formula  space group  case  method  volume [Å³/atom]  observed
orthorhombic Ge$_{2}$Ni$_{4}$Si$_{2}$Ti$_{3}$  #71  -1% equibiaxial strain in (001)  SevenNet-0 (machine-learned potential)  13.1  -
rhombohedral C$_{7}$Mo$_{3}$Si$_{4}$  #160  pressure: 7.5 GPa  r2SCAN meta-GGA  11.0  -
monoclinic Ir-Ni-Ag compound Ir$_{2}$NiAg$_{3}$  #12  -  DFT (PBEsol)  14.6  -
rhombohedral cadmium mercury beryllium telluride CdHg$_{3}$BeTe$_{5}$  #160  -  r2SCAN meta-GGA  32.9  -
C10H8BrN3O2  P21/m  -1% biaxial strain in the (001) plane  PET-OMAD-S+D3(BJ) (machine-learned potential)  10.1  unstrained C10H8BrN3O2 (P21/m): volume 11.20 Å³/atom (250 K, diffraction)
triclinic C$_{6}$H$_{8}$B$_{2}$O$_{4}$  #2  -  PET-MAD-S 1.6+D3(BJ) (machine-learned potential)  8.8  volume 9.30 Å³/atom (293 K, diffraction)
Ni3Si  Pm-3m  +1% biaxial strain in the (110) plane  DFT-LDA  10.2  -
hcp Pt  #194  -  MS-PBEl  15.0  Pt (Fm-3m): volume 15.09 Å³/atom (diffraction)
Cd5S2SeTe2  I4mm  -  PET-MAD-S 1.6 (machine-learned potential)  25.6  -
tetragonal Sc-Co-In compound Sc$_{2}$CoIn$_{8}$  #123  -  r2SCAN+rVV10  21.2  -
rhombohedral Ir-Ag-Ni-Al compound IrAgNi$_{2}$Al$_{4}$  #166  -  HSE06 hybrid DFT  13.3  -
monoclinic Pt-Cu-Au compound Pt$_{2}$Cu$_{3}$Au$_{3}$  #6  43% unlike-species pairs, Pm ordering  SevenNet-0 (machine-learned potential)  15.5  -